LAK run on IrWO5 (#107) finished: N(E) within ~0.2 eV of E_F = 0.354 states/eV per atom
GGA-PBE run on InGaAlSb3 (#156) finished: mean atomic volume = 32 Å^3/atom
HSE03 run on Sb6STe8, sheet, +2.4% biaxial strain in its plane finished: conduction band minimum below the vacuum level = 4.6 eV
GGA-PBEsol run on calcite-type GaBO3 (R-3c), +1.2% biaxial strain in the (0001) plane finished: mean atomic volume = 9 Å^3/atom [measured: unstrained GaBO3 (R-3c): volume = 8.53 Å³/atom (100 K, diffraction)]
GGA-PBEsol run on PbHf2W2S6 (#123) finished: formation enthalpy = -0.7 eV per atom
PET-OMat-S (machine-learned potential) run on germanium monotelluride (#62) (remark: doubtful: it includes the strain energy of another functional's geometry) finished: formation enthalpy = -0.1 eV per atom [measured: GeTe (R3m): formation enthalpy = -32.64 kJ/mol (298 K)]
GGA-PBE run on tungsten monophosphide (#187) finished: mean atomic volume = 15 Å^3/atom [measured: WP (Pnma): volume = 14.39 Å³/atom (diffraction)]
GGA-PBE run on Sr2NbRuO6 (#12) finished: mean atomic volume = 13 Å^3/atom
WC run on Be3ZnSe4 (#156) finished: mean atomic volume = 18 Å^3/atom
HSE03 run on Pb6S3SeTe2 (#12), +1% equibiaxial strain in (100) finished: computed min. direct gap = 0.919 eV
PBE+D3(BJ) run on bismuth telluride chloride (#186), (0001) biaxial strain, ε_∥ = +1.6%, ε_⊥ = 0 finished: lowest optical phonon frequency at Γ (imaginary shown as negative) = 16.99 cm⁻¹
GW (G₀W₀@PBE) run on GaAl3As4 (Amm2) finished: computed VBM–CBM gap = 1.9 eV [measured: Ga0.25Al0.75As (alloy, F-43m): band gap = 2.0 eV (300 K, indirect, Schottky barrier photoresponse)]
GGA-PBE run on Na2Mn2PAs (P4mm), no spin (remark: doubtful: it includes the strain energy of another functional's geometry) finished: energy difference ΔE with respect to the ferromagnetically initialised state = 187.7 meV per Mn atom
PET-OMat-S (machine-learned potential) run on Cd4S3Te (#38), (010) biaxial strain, ε_∥ = +3%, ε_⊥ = 0 finished: strain energy E_s = 15.70 meV/atom, direction-averaged in-plane stress σ_ip (positive for tension) = 2.776 GPa
r²SCAN run on Heusler TiCo2Sn (#225) finished: lowest optical phonon frequency at Γ (imaginary shown as negative) = 210.7 cm⁻¹
GGA-PBE run on SrAl2Si2 (#164) finished: unit-cell parameter a = 4.209 Å, c-axis lattice parameter = 7.445 Å, density = 2.875 g/cm³, nearest-neighbor distance averaged over all atoms = 2.667 Å [measured: a = 4.19, c = 7.429 Å (trigonal CaAl2Si2-type, powder XRD)]
PET-MAD-S 1.6 (machine-learned potential) run on Ge2Si3 (#8) finished: formation enthalpy = 0.0 eV per atom
GGA-PBE run on Ca2WMoO8 (#5), (010) biaxial strain, ε_∥ = +1%, ε_⊥ = 0 finished: computed min. direct gap = 3.288 eV
MACE-MPA-0+D3(BJ) (machine-learned potential) run on YPaO4 (I41/amd) finished: mean atomic volume = 13 Å^3/atom
PET-MAD-S 1.6+D3(BJ) (machine-learned potential) run on Mg4SiGe (#123), -3% uniaxial strain parallel to [100] finished: lowest optical phonon frequency at Γ (imaginary shown as negative) = 154.5 cm⁻¹
GGA-PBE run on MoWO6 (Amm2), +0.8% biaxial strain in the (001) plane finished: conduction-band effective mass = 0.45 m0
PET-OMat-S (machine-learned potential) run on TiAgAl2 (#160) finished: bulk modulus B_0 = 92 GPa
revPBE run on zirconium(IV) telluride, two-dimensional structure, in the unit cell of TiTe2 finished: work function φ = 4.4 eV
GGA-PBE run on NaLiTa2Se6 (#146) (remark: doubtful: the cell is unstable against strain in DFT) finished: elastic stiffness c11 = 66.66 GPa, elastic stiffness c12 = 36.19 GPa, elastic stiffness c13 = 25.78 GPa, elastic stiffness c33 = 60.61 GPa, elastic stiffness c44 = -7.85 GPa
LDA run on VSnHfSe6 (#156) finished: N(E) within ~0.2 eV of E_F = 0.355 states/eV per atom, degree of spin polarisation around E_F = 63.85 %, largest local spin magnetic moment μ_spin = 1.213 Bohr magnetons
GGA-PBEsol run on AlIn3Bi4 (#215) (remark: without LO-TO splitting) finished: ω_max(Γ) = 251 cm⁻¹
PW91 run on Mo2Pt3 (P-3m1), on the lattice of Mo2Ru3 finished: N(E) within ~0.2 eV of E_F = 1.305 states/eV per atom
RPBE run on Ge2Bi2Te5 (#8) (remark: doubtful: it includes the strain energy of another functional's geometry) finished: formation enthalpy = -0.1 eV per atom [measured: Ge2Bi2Te5 (P-3m1): formation enthalpy = -210 kJ/mol (powder, 298 K, EMF of concentration cells)]
GGA-PBE run on Li2ZrTeO6 (#146), -0.8% equibiaxial strain in (0001) finished: mean atomic volume = 11 Å^3/atom [measured: unstrained Li2ZrTeO6 (R3): volume = 10.69 Å³/atom (diffraction)]
GGA-PBEsol run on alpha-TiO (C2/m) finished: formation enthalpy = -2.7 eV per atom [measured: formation enthalpy = -519.61 kJ/mol (s-A (low-temperature), 298 K)]
GGA-PBEsol run on D022 vanadium trialuminide finished: mean atomic volume = 14 Å^3/atom
PET-OMat-S (machine-learned potential) run on KScHf2O6 (#123) finished: mean atomic volume = 13 Å^3/atom